Simulation summary

ZrCo₂Si₂ in I4/mmm, #139, compare: elements / RPBE / volume in RPBE: 13.80 Å³ per atom / formation energy in RPBE: -0.767 eV per atom
ordered MgSe₀.₅S₀.₅ (201) in P4̄m2, #115 / DFT-r2SCAN / surface energy: 0.76 J/m²
ordered Na₀.₈Li₀.₂H in Immm, #71 / DFT-r2SCAN / mean energy to give off all its H2: 1.30 eV per molecule / mass that it can give off as H2: 4.85 %
Ba₄Ir₂O₉ in P3̄m1, #164, double counting: fixed, bands: pbesol, kelvin: 600 / PBEsol+DMFT at 600 K with a fixed double counting / magnetic ions' share of the states at the poorer edge of the gap by DMFT, taken as 0 if there is no gap or a wide band sets it: 0.00 %
DyAuGe in P6₃mc, #186 / DFT-r2SCAN (remark: 4f moments left out) / net magnetic moment: 0.00 μB per atom
Ni₃Sn₄ (112) in C2/m, #12, nonmagnetic calculation / DFT-PBEsol / work function: 4.43 eV
Cu₄ZrSe₄ (112) in I4̄2m, #121 / DFT-r2SCAN / surface energy: 0.53 J/m²
olivine MnFeSiO₄ / r2SCAN+U / net magnetic moment: 0.00 μB per atom
BaCa₂MgSi₂O₈ in P3̄, #147, gap: HSE06, wavelength: 193, thickness: 500 / an independent-particle absorption spectrum (r2SCAN, shifted to HSE06's gap) / computed height of the onset of absorption above the band gap: 0.17 eV / refractive index at 193 nm: 2.01 / birefringence at 193 nm: 0.039
FeCrTeO₆ (211) in P4₂nm, #102 / r2SCAN+U (remark: may be polar) / surface energy: 1.39 J/m²
bismuth nickel manganese oxide (Bi₂NiMnO₆) in P2₁/c, #14, double counting: fixed, bands: pbesol, kelvin: 600 / PBEsol+DMFT at 600 K with a fixed double counting / magnetic ions' share of the states at the poorer edge of the gap by DMFT, taken as 0 if there is no gap or a wide band sets it: 22 %
FeC₆N₂H₆S₂Cl₂ in C2/c, #15 / r2SCAN+rVV10 / largest atomic moment: 3.44 μB / magnetisation: 0.00 T / lead of parallel spins over the best other order: -11 meV per magnetic atom
ordered Ga₀.₂₅Al₀.₇₅N in Pm, #6 / r2SCAN, from the elastic constants / longitudinal sound speed of a polycrystal: 9.68 km/s / shear sound speed of a polycrystal: 5.62 km/s / Debye temperature from the elastic constants: 843 K
V3Mn4Al in Pmmm, no spin / DFT-r2SCAN / computed band gap: 0.00 eV
Ba3SrSn2O6 in P-3m1 / DFT-HSE06 / computed least direct gap: 3.07 eV
ThNi₅P₂ in Immm, #71 / DFT-r2SCAN / density: 9.15 g/cm³ / energy above competing phases: 8 meV/atom / cohesive energy: 5.23 eV/atom / states at Fermi level: 0.75 per eV per atom
In₂TeS₂ (211) in I4₁md, #109 / r2SCAN+rVV10 (remark: may be polar) / surface energy: 0.60 J/m²
Co₂Ga₃ (112̄0) in P3̄m1, #164 / DFT-r2SCAN / work function: 4.53 eV
spiroffite-type Co₂Te₃O₈ / r2SCAN+U / formation energy: -1.26 eV per atom [measured: formation enthalpy = -1514 kJ/mol (powder, 298.15 K, acid-solution calorimetry in 5 N HCl)]
Mn₃Sn (110) in Fm3̄m, #225 / DFT-r2SCAN / work function: 4.38 eV
CaY₆S₈ (100) in Fm3̄m, #225 / DFT-r2SCAN / surface energy: 0.64 J/m²
blossite (copper pyrovanadate) / DFT-HSE06 / computed band gap: 3.57 eV [measured: band gap = 2.13 eV (powder, diffuse reflectance)]
cubic barium zirconate / DFT-HSE06 / computed band gap: 4.69 eV [measured: band gap = 4.74 eV (cubic perovskite, UV-visible transmittance)]
La2CoH6 in Fm-3m / DFT-r2SCAN / largest atomic moment: 1.26 μB / magnetisation: 0.00 T / size of the spin polarisation at Fermi level: 0.00 % / lead of parallel spins over the best other order: -37 meV per magnetic atom
FeIn(BO₃)₂ in R3̄, #148 / derived from the RPA on the spins' coupling (on r2SCAN+U's orbitals) / lead of the best antiparallel order over parallel spins by the RPA: 5.2 meV per magnetic atom
Zr₂Mn₁₂GaSn₁₁ in P6̄m2, #187 / DFT-r2SCAN / density: 7.61 g/cm³ / energy above competing phases: 12 meV/atom / cohesive energy: 3.57 eV/atom / states at Fermi level: 0.62 per eV per atom
NaSrAs in P6̄2m, #189 / AFQMC on cohesion (with the RPA's size correction) / cohesive energy by AFQMC: 2.90 eV per atom / share of the cohesive energy that comes from correlation: 41.6 %
CaNiAs₂ in Cmcm, #63 / DFT-r2SCAN / density: 5.51 g/cm³ / energy above competing phases: 38 meV/atom / states at Fermi level: 0.36 per eV per atom
Mg2SiO4 in Cmc21 / diffusion Monte Carlo on cohesion (with LDA's fixed nodes, against r2SCAN) / correction by diffusion Monte Carlo to the cohesive energy: -0.03 eV per atom
Cd5OS4 in I-4m2 / derived from G0W0@HSE06 / widening of HSE06's gap by G0W0: 0.50 eV
Cs₂CoF₅ in P4/mmm, #123 / DFT-HSE06 / computed band gap: 4.10 eV
Ag₂CdSnSe₃S in Cm, #8 / r2SCAN+rVV10 / volume: 26.6 Å³ per atom